According to G0W0 from r²SCAN, rock-salt SrS (on the r2SCAN+rVV10 structure) has a calculated energy gap of 4.38 eV. Measurements on it find a band gap of 4.1 eV.